Q: What does HSE06 give for Al1 O3 V1 (R-3, No. 148)?
A: The formation energy is -2.94 eV/atom.

Q: What does PBEsol give for Al1 As2 B3 P2 (Cmm2, No. 35)?
A: The formation energy is -0.06 eV/atom.

Q: What does RPA@r2SCAN give for SrSi2 (P63/mmc)?
A: The formation energy is -0.33 eV/atom.
Experimentally, SrSi2 (I41/amd) has a formation enthalpy of -120.9 kJ/mol, or -0.4177 eV/atom (298 K, Knudsen effusion mass spectrometry and weight loss).

Q: What does vdW-DF-cx give for sodium azide (I4/mcm, No. 140)?
A: The formation energy is -0.29 eV/atom.
Experiment gives NaN3 (R-3m) a formation enthalpy of 21.3 kJ/mol, or 0.0552 eV per atom (at 298 K).

Task: estimate the SCAN+rVV10 result for Na4KH5 (R-3m).
Answer: formation energy -0.29 eV/atom

Task: estimate the HSE06 result for As2 Cs1 K2 Rb1 Zn1 (R3m, No. 160).
Answer: formation energy -0.50 eV/atom

Q: What does LDA give for CaSiP2 (I-42d) (remark: doubtful: it includes the strain energy of another functional's geometry)?
A: The formation energy is -0.70 eV/atom.

Task: estimate the LDA result for lithium strontium orthosilicate (I-42m, No. 121).
Answer: formation energy -3.06 eV/atom

Task: estimate the PBEsol result for Cd1 Cu2 S4 Ti1 (I-42m, No. 121).
Answer: formation energy -0.73 eV/atom

Q: What does HSE06 give for Au2 Mn1 (I4/mmm, No. 139)?
A: The formation energy is -0.34 eV/atom.

Q: What does HSE06 give for Nb1 O6 Sn1 Ta1 (Cm, No. 8)?
A: The formation energy is -2.45 eV/atom.

Task: estimate the PET-OMAD-S (machine-learned potential) result for Cd4 Hg2 S3 Se3 (Cm, No. 8).
Answer: formation energy -0.45 eV/atom

Task: estimate the AM05 result for Cd1 O6 Sn1 Te1 (P312, No. 149) (remark: doubtful: it includes the strain energy of another functional's geometry).
Answer: formation energy -1.16 eV/atom

Task: estimate the LDA result for Si11 Sn1 (P3m1, No. 156) (remark: doubtful: it includes the strain energy of another functional's geometry).
Answer: formation energy 0.07 eV/atom

Q: What does PET-MAD-S 1.6 (machine-learned potential) give for Br1 I4 Li5 (I4/mmm, No. 139)?
A: The formation energy is -1.56 eV/atom.

Q: What does PBEsol give for Sc4TiO8 (C2/m)?
A: The formation energy is -3.43 eV/atom.